First-principles data

SevenNet-l3i5 (machine-learned potential) predicts that CaYPd4Si2P2 [Pmn2_1, #31] ((2,2) superlattice) has an atomic volume of 17.1 A^3/atom.
PET-OMat-S (machine-learned potential) gives Ag2CuNi [Cmm2, #35] ((2,2) superlattice) an atomic volume of 14.5 A^3/atom.
DFT-PBEsol predicts that Hf2Zr2CN2 [P2, #3] ((2,2) superlattice) has an atomic volume of 13.6 A^3/atom.
Experimentally, YN (Fm-3m) has a volume of 14.65 Å³/atom (diffraction). revTPSS gives rock-salt YN [Fm-3m, #225] an atomic volume of 14.7 A^3/atom.
DFT-PBEsol gives SrY2Se2S2 [P2/m, #10] ((1,1) superlattice) an atomic volume of 28.0 A^3/atom.
DFT-r2SCAN gives L12 Ni3Si an atomic volume of 10.4 A^3/atom.
PET-OMat-S (machine-learned potential) predicts that HfScNb2 [Cmm2, #35] has an atomic volume of 20.7 A^3/atom.
SevenNet-l3i5 (machine-learned potential) gives LaYTa2O8 [Cm, #8] ((2,2) superlattice) an atomic volume of 13.8 A^3/atom.
DFT-r2SCAN gives LaIrPdSb2 [P4/nmm] an atomic volume of 22.4 A^3/atom.
SCAN+rVV10 gives ZrNbC [P3m1, #156] ((3,3) superlattice) an atomic volume of 15.4 A^3/atom.
DFT (LDA) gives Ag2SiSSe2 [Cmc2_1, #36] an atomic volume of 21.8 A^3/atom.
PET-OMat-S (machine-learned potential) predicts that MgZrCo4 [F-43m, #216] has an atomic volume of 13.4 A^3/atom.
DFT-PBEsol gives VWB4 [Pmma] (2 + 2 superlattice) an atomic volume of 8.2 A^3/atom.
DFT-PBEsol gives Y4CdAuZn2 [Pmm2, #25] ((1,1) superlattice) an atomic volume of 22.7 A^3/atom.
DFT-PBEsol predicts that Nb2SiC [P6_3/mmc, #194] has an atomic volume of 13.6 A^3/atom.
EAM (force field) gives CuNi [P-3m1, #164] ((4,4) superlattice) an atomic volume of 11.5 A^3/atom.
Experimentally, RbLaS2 (R-3m) has a volume of 30.54 Å³/atom (293 K, diffraction). PET-OMat-S (machine-learned potential) gives RbLaS2 [R-3m] an atomic volume of 31.1 A^3/atom.
DFT-PBEsol predicts that Ir2PtNi [I-4m2, #119] has an atomic volume of 13.4 A^3/atom.
DFT-HSE06 predicts that LaCePt8 [P4/mmm] (1 + 1 superlattice) has an atomic volume of 18.6 A^3/atom.
DFT-r2SCAN gives SrLi2O2 [I4_1/amd, #141] an atomic volume of 13.7 A^3/atom.
PET-MAD-S 1.6 (machine-learned potential) gives Zr4Ta2BiSb [P4/mmm, #123] ((1,1) superlattice) an atomic volume of 21.7 A^3/atom.
DFT-PBEsol predicts that TaNbMn2Ni4 [P4/nmm, #129] ((2,2) superlattice) has an atomic volume of 12.2 A^3/atom.
TPSS gives MgTaPtAu [P4mm, #99] ((3,3) superlattice) an atomic volume of 16.7 A^3/atom.
DFT-PBEsol predicts that Ba2Sr3Pt [Immm] has an atomic volume of 47.2 A^3/atom.
DFT-r2SCAN gives Y3PSbAs [Pmmn] (2 + 2 superlattice) an atomic volume of 25.8 A^3/atom.
DFT-HSE06 predicts that InGaP2 [Cmmm, #65] ((3,3) superlattice) has an atomic volume of 24.1 A^3/atom.
DFT-PBEsol gives BaGaBi [P3m1, #156] an atomic volume of 32.7 A^3/atom.
DFT-PBEsol gives HfTiCo2Pd2In2 [P4mm, #99] ((1,1) superlattice) an atomic volume of 15.3 A^3/atom.
In experiments on TaN (P63/mmc), the volume is 9.89 Å³/atom (diffraction). PET-OMat-S (machine-learned potential) predicts that TaN [P6_3/mmc, #194] has an atomic volume of 10.7 A^3/atom.
DFT-PBEsol predicts that Ti3Ge [Pm-3n, #223] has an atomic volume of 15.5 A^3/atom.
DFT-r2SCAN predicts that Zr2CuAs2 [P63/mmc] has an atomic volume of 18.0 A^3/atom.
DFT-PBEsol gives PdAg2Au2 [Pmmn, #59] ((2,2) superlattice) an atomic volume of 16.3 A^3/atom.